Computed values

At the PET-MAD-S 1.6 (machine-learned potential) level, ordered In0.5Al0.5As0.75Sb0.25 (Pm) shows a mean atomic volume of 27 Å³/atom. At the PBE+D3(BJ) level, Janus SnSSe (P3m1) shows a mean atomic volume of 24 Å³/atom. At the MACE-MPA-0+D3(BJ) (machine-learned potential) level, ordered In0.5Ga0.5S0.5Se0.5 (Pm) shows a mean atomic volume of 26 Å³/atom. At the PBE level, ordered Ba0.75Sr0.25 (Fm-3m) shows a mean atomic volume of 64 Å³/atom. According to MACE-MPA-0 (machine-learned potential), Li2H2SO5 (P21) has a mean atomic volume of 11 Å³/atom. When it is measured, the volume is 10.33 Å³/atom (diffraction). At the r2SCAN+D4 level, ordered P2Se0.5S2.5 (Cm) shows a mean atomic volume of 21 Å³/atom. According to PET-MAD-S 1.6+D3(BJ) (machine-learned potential), CuPt-ordered In0.5Al0.5P has a mean atomic volume of 23 Å³/atom. At the PET-OMAD-S (machine-learned potential) level, Mo5Nb (Cmmm) shows a mean atomic volume of 16 Å³/atom. At the PBE level, ordered Sc0.8Al0.1In0.1N (P-1) shows a mean atomic volume of 11 Å³/atom. At the PBE level, SnZrSi2O8 (I-4m2) shows a mean atomic volume of 11 Å³/atom. At the PBE level, ordered Hg0.5Zn0.5Se0.5Te0.5 (R3m) shows a mean atomic volume of 30 Å³/atom. According to PBEsol, PtRu3 (Imm2) has a mean atomic volume of 14 Å³/atom. At the PBE level, AlScPAs (Pmn21) shows a mean atomic volume of 23 Å³/atom. At the PBEsol level, Pd3CuZr3Si2 (P-62m) shows a mean atomic volume of 16 Å³/atom. According to r2SCAN, zinc-blende SiGe (F-43m) has a mean atomic volume of 21 Å³/atom. According to PET-OMAD-S (machine-learned potential), Ag3Mg (I4/mmm) has a mean atomic volume of 17 Å³/atom. In experiments on Ag3Mg (Pm-3m), the volume is 17.34 Å³/atom (diffraction).